Calculated properties

crystal	space group	case	theory	remark	result	experiment
MoNbTe4	P-6m2	-	LDA	-	calculated band gap 0.0 eV	-
InB2N2P	Amm2	-	LDA	doubtful	mean electron effective mass 0.36 m_e	-
Cs3RbCr2O5	Cm	-	r²SCAN	-	net magnetic moment 0.5 μB/atom	-
Ir4GeSi	R-3m	-	optB86b-vdW	-	density of states within about 0.2 eV of the Fermi level 0.884 states/eV per atom	-
WHfS4	-	two-dimensional (2D) nanosheet, cell parameters taken from WMoS4	GGA-PBE	-	work function 5.9 eV	-
La2RhZn	P4/mmm	-	BLYP	-	density of states within about 0.2 eV of the Fermi level 0.909 states/eV per atom; mean Fermi velocity 3.668 10⁵ m/s	-
SnPbSi6	P-42m	on the lattice of SnGeSi6	SevenNet-l3i5 (machine-learned potential)	without LO-TO splitting	highest zone-center phonon frequency 496 cm-1	-
cinnabar-type mercury selenide	-	-	GGA-PBEsol	-	hole mass (harmonic mean over directions) 6.496 m_e; shear modulus (Hill average) 15.07 GPa; Young's modulus (Hill average) 39.10 GPa; elastic constant C11 48.67 GPa; elastic constant C12 16.79 GPa	HgSe (F-43m): shear modulus = 14.8 GPa (isotropic average of measured elastic constants); HgSe (zinc blende, F-43m): hole mass = 0.78 m_e (single value)
AuSb4	Ccce	-	PET-MAD-S 1.6 (machine-learned potential)	doubtful: it relaxed to a cell whose proportions differ from the given one's by over 8%	formation energy 0.1 eV/atom	-
SnSi3O8	Cmmm	uniaxial strain ε = -0.8% along [001]	PET-OMat-S (machine-learned potential)	-	energy relative to the unstrained cell 0.857 meV/atom; uniaxial stress, positive in tension -3.797 GPa	-
β-cristobalite silica	Fd-3m	-	TPSS	-	volume 17 Å³/atom	volume = 15.04 Å³/atom (diffraction)
Sr2PbRuO6	I4/m	-	SCAN	doubtful: it includes the strain energy of another functional's geometry	formation energy -1.9 eV/atom	-
VPtSSe3	Pm	-	PBE+D3(BJ)	-	largest spin moment on one atom 1.055 μB	-
ZrNiSi2	Pmn21	uniaxial strain ε = +3% along [001]	PET-OMat-S (machine-learned potential)	-	volume 15 Å³/atom	-
Mg2STe	P3m1	-	GGA-PBEsol	-	shear modulus (Hill average) 13.30 GPa; Young's modulus (Hill average) 36.26 GPa; elastic constant C11 64.41 GPa; elastic constant C12 35.73 GPa; elastic constant C13 32.05 GPa	-
Zn2SeTe	P3m1	-	HSE06@PBE	-	calculated smallest direct gap 1.326 eV	ZnSe0.5Te0.5 (alloy, F-43m): band gap = 2.3 eV
TlNaCl2	P4/mmm	-	GGA-PBEsol	-	mean electron effective mass 0.53 m_e	-
Ga4P3Sb	Amm2	uniaxial strain ε = +1% along [100]	GGA-PBE	-	lattice constant a 4.054 Å; lattice constant b 8.049 Å; lattice constant c 11.35 Å; density 4.427 g/cm³; mean distance to the nearest neighbour 2.423 Å; shortest distance from P to its first shell of neighbours 2.370 Å	-
Sn2ZrSiO6	Amm2	-	r2SCAN+rVV10	-	hole mass (harmonic mean over directions) 0.471 m_e	-
Pt3PdGe2Si2	Pm	ε_biax = +3% in the (001) plane, all other strains zero	GGA-PBEsol	-	mean distance to the nearest neighbour 2.472 Å; shortest distance from Ge to its first shell of neighbours 2.505 Å; longest distance from Ge to its first shell of neighbours 3.075 Å	-
Ge2N2O	Cmc21	-	HSE06	-	calculated band gap 4.4 eV	-
manganese germanium nitride	P3m1	(0001) plane strained biaxially by +2%	GGA-PBE	not the ground state	mean Fermi velocity 2.772 10⁵ m/s; largest spin moment on one atom 2.987 μB; mean in-plane stress, positive in tension 0.523 GPa	unstrained MnGeN2 (phase not stated): ordered moment = 4.8 μB (for Mn, 4.2 K)
Cd3HgS4	P3m1	uniaxial strain ε = +2% along [11-20]	r²SCAN	-	mean transverse strain -0.758 %	-
YScInN3	P3m1	uniaxial strain ε = -2% along [0001]	r²SCAN	-	hole mass (harmonic mean over directions) 0.598 m_e	-
Y2InGaSe6	P-6m2	-	MACE-MPA-0+D3(BJ) (machine-learned potential)	-	formation energy -1.1 eV/atom	-
FeGa2	P4/mmm	-	GGA-PBEsol	-	net magnetic moment 0.6 μB/atom	-
zinc tin nitride	P21/c	-	SevenNet-l3i5 (machine-learned potential)	-	shear modulus (Hill average) 48.45 GPa; Young's modulus (Hill average) 128.3 GPa; energy relative to the Ima2 structure -296.0 meV/atom; Poisson's ratio (Hill average) 0.324; longitudinal speed of sound in a polycrystal 5.560 km/s; transverse speed of sound in a polycrystal 2.835 km/s	-
Ti5AlSiC3	R3m	-	SevenNet-l3i5 (machine-learned potential)	-	lowest optical phonon at the zone centre (negative if imaginary) 74.23 cm⁻¹	-
BaTiCO	P3m1	-	SevenNet-0 (machine-learned potential)	doubtful: it relaxed to a cell whose proportions differ from the given one's by over 8%	elastic constant C44 28.08 GPa; Poisson's ratio (Hill average) 0.369; longitudinal speed of sound in a polycrystal 4.983 km/s; transverse speed of sound in a polycrystal 2.272 km/s; elastic Debye temperature 288.1 K	-
EuAu2Sn	Fm-3m	(110) plane strained biaxially by +1.2%	GGA-PBEsol	doubtful	density of states within about 0.2 eV of the Fermi level 1.050 states/eV per atom; spin polarisation near the Fermi level 65.49 %	-
HZO	P-4m2	(001) plane strained biaxially by -2%	r²SCAN	-	volume 11 Å³/atom	-
wurtzite magnesium oxide	-	-	GGA-PBEsol	-	hole mass (harmonic mean over directions) 0.972 m_e	-